Calculated properties

SnGe2O6 in C2/c by AMSET without the carriers' screening of phonons (r²SCAN's bands fitted to HSE06's, with spin-orbit coupling) => share of polar phonons in the pure crystal's scattering of holes at 900 K 97 %, ratio of the best axis's peak power factor with holes at 900 K by AMSET to the worst axis's at that doping 3.1, peak power factor with holes at 900 K by AMSET along the best axis 1.2 μW/(cm K²), conductivity with 10¹⁹ holes per cm³ at 900 K by AMSET 0.00 S/cm, mobility with 10¹⁹ holes per cm³ at 900 K by AMSET 0.0 cm²/(V s)
BaNb2O6 in Pbam by HSE06 hybrid DFT => volume 13.8 Å³ per atom; vs measured: BaNb2O6 (P21/c): volume = 13.86 Å³/atom (diffraction)
InAl3As4 (331) in P-43m by r2SCAN meta-GGA (remark: may be polar) => surface energy 0.95 J/m²
Ge2Te3 in P-31m by r²SCAN+D4 => volume 29.8 Å³ per atom
cubic Ti2C by phonons alone in r²SCAN, at 300 K => mean free path of electrons at 300 K in r2SCAN, with any correction for spin-orbit coupling 9.5 nm, phonon-limited resistivity at 300 K in r2SCAN, with any correction for spin-orbit coupling 27.23 μΩ cm
AlSiS in R-3m, temperature: 900, bands: hse06, carriers: electrons, doping: 19 by phonons at Γ and the response to a field (r²SCAN+rVV10) => static permittivity, as AMSET was given it 8.4, polar phonon's effective energy 50 meV
FeCo3Al2 in P4/mmm by r²SCAN+rVV10 => volume 11.3 Å³ per atom
Bi4MnFe3O12 in P1 by r²SCAN+U => free path beyond which half of the heat is carried at 300 K by the Boltzmann equation in r2SCAN+U 47.5 nm, share of the heat-carrying phonons' scattering that is by four-phonon collisions at 300 K by the Boltzmann equation in r2SCAN+U 14.2 %
V4O5F7 in P1 by r²SCAN+U (remark: the magnetic order is undecided) => largest atomic moment 0.77 μB, magnetisation 0.18 T, lead of parallel spins over the best other order 0.0 meV per magnetic atom
SbSiTe3 in R-3 by DD-RSH-CAM with spin-orbit coupling => theoretical excess of the least direct gap over the band gap by DD-RSH-CAM 0.00 eV
Sr3Al2O6 in Cm by HSE06 with independent particles => Abbe number on HSE06's bands 47.9, electronic permittivity by independent particles on HSE06's bands 2.66, absorption coefficient at 193 nm on HSE06's bands 9.30 per μm
AgAl3As2Se2 in P-4m2 by a model fitted to full electron-phonon transport (PBEsol, on bands fitted to HSE06's) => best power factor with electrons, as a mean over directions, by a model fitted to full matrix elements 7.5 μW/(cm K²)
SrSb3 in C2/m by r2SCAN meta-GGA => formation energy -0.61 eV per atom
Sr4In2O7 in P21/c by MPB, on r²SCAN with the gap of HSE06 => shortest wavelength at which a waveguide's dispersion is anomalous 764 nm
UAl (011) in Pmma by r2SCAN meta-GGA => work function 3.79 eV
Mg3Ag6Zn in P4mm by r2SCAN meta-GGA => density 7.53 g/cm³, energy above competing phases 22 meV/atom, cohesive energy 2.51 eV/atom, states at Fermi level 0.27 per eV per atom